EAM (force field) predicts that CsCl-type CuZr (uniaxially strained by +0.5% along [110]) has an energy relative to the unstrained cell of 0.213 meV/atom and a uniaxial stress, positive in tension of 0.812 GPa.
Experiment gives CoFe (Pm-3m) at ambient pressure an ordered moment of 2.9 μB (for Fe, ordered alloy, neutron diffraction and magnetometer). r2SCAN gives alpha′-CoFe (at 5 GPa) a density of states within about 0.2 eV of the Fermi level of 0.366 states/eV per atom, a mean Fermi velocity of 6.365 10⁵ m/s, a spin polarisation near the Fermi level of -29.45 % and a largest spin moment on one atom of 2.997 μB.
r2SCAN predicts that CoSnAs₆O₁₈ [P1, triclinic] has a largest spin moment on one atom of 2.720 μB.
PBEsol gives NaLaZr₂O₆ [Imm2, orthorhombic] (biaxially strained by +3.6% in the (001) plane, cell otherwise fixed) an energy relative to the unstrained cell of 33.35 meV/atom and a mean in-plane stress, positive in tension of 10.36 GPa.
PBEsol predicts that Hf4TaC5 [I4/mmm] has a density of 13.30 g/cm³, a mean distance to the nearest neighbour of 2.259 Å, a lattice constant a of 3.233 Å, a lattice constant c of 22.82 Å and a mean distance from the Ta site to its 6 nearest neighbours of 2.263 Å.
PBEsol gives Ti₂SiGeN₄O₂ [P1, triclinic] a volume of 14.8 Å³/atom.
PBEsol predicts that Bi₂TiAlO₆ [P4/mmm, tetragonal] has a density of states within about 0.2 eV of the Fermi level of 0.316 states/eV per atom.
WC predicts that Rb2VPAs [Immm] has a density of states at the Fermi level of 0.418 states/eV per atom, a spin polarisation near the Fermi level of 25.69 % and a largest spin moment on one atom of 1.640 μB.
PBE+D3 predicts that Sn2Si2CGe3 [Pm] has a density of states within about 0.2 eV of the Fermi level of 0.039 states/eV per atom.
PW91 predicts that WTiS₂Se₂ [P3m1, trigonal] (remark: doubtful: it includes the strain energy of another functional's geometry) has a formation energy of -0.85 eV/atom.
PBEsol gives NiSi [F4̄3m, cubic] a density of states within about 0.2 eV of the Fermi level of 0.473 states/eV per atom, a mean Fermi velocity of 8.577 10⁵ m/s and an energy relative to the Pmmn structure of 800.4 meV/atom.
MACE-MPA-0 (machine-learned potential) gives BiIn₃O₆ [R3, rhombohedral] (-1% isotropic strain within the (112̄0) plane) a volume of 13.9 Å³/atom.
PBE+D3(BJ) predicts that Sn3ZnO4 [Pmm2] (+3% biaxial strain in the (001) plane) has a volume of 18.0 Å³/atom.
PBEsol gives Cd₂HgS₂Se [Imm2, orthorhombic] (remark: doubtful: the gap is so narrow that the bands may be inverted) a hole mass (harmonic mean over directions) of 0.080 m_e.
HSE06@PBE predicts that WSeTe [P6̄m2, hexagonal] has a calculated smallest direct gap of 1.218 eV.
MACE-MPA-0+D3(BJ) (machine-learned potential) gives In₂GaAlO₆ [P6̄m2, hexagonal] a bulk modulus of 176 GPa.
PBE gives Li₈SrCaB₄O₁₂ [P2/m, monoclinic] a mean electron effective mass of 0.61 m_e.
LDA predicts that Zn₄WO₇ [F4̄3m, cubic] (+2% isotropic strain within the (111) plane) has a lattice constant a of 8.457 Å, a density of 6.126 g/cm³, a mean distance to the nearest neighbour of 1.901 Å, a shortest distance from O to its first shell of neighbours of 1.864 Å, a longest distance from O to its first shell of neighbours of 1.949 Å and a strain normal to the (111) plane of -2.055 %.
BLYP+D3(BJ) gives 1T-SnS₂ (biaxially strained by +1.6% in the (0001) plane, cell otherwise fixed) (remark: doubtful: it relaxed to a cell whose proportions differ from the given one's by over 8%) an energy relative to the unstrained cell of 5.536 meV/atom and a mean in-plane stress, positive in tension of 2.342 GPa.
PBEsol+D3(BJ) predicts that Cd₂I₃Cl [R3̄m, rhombohedral] (+1.6% isotropic strain within the (0001) plane) has a calculated band gap of 1.81 eV.
PBEsol predicts that NiCu5 [P4/mmm] (+1% uniaxial strain along [100]) has a calculated band gap of 0.00 eV.
LDA predicts that LaYN₂ [P4/mmm, tetragonal] (remark: doubtful) has a density of states within about 0.2 eV of the Fermi level of 0.115 states/eV per atom.
PBEsol gives Sr2CuAsO6 [Fm-3m] a formation energy of -1.85 eV/atom.
Measurements on WMoS4 (alloy, P63/mmc) find a smallest direct gap of 1.92 eV (80 K, reflectance). HSE06@PBE predicts that WMoS₄ [P6̄m2, hexagonal] has a calculated smallest direct gap of 2.075 eV.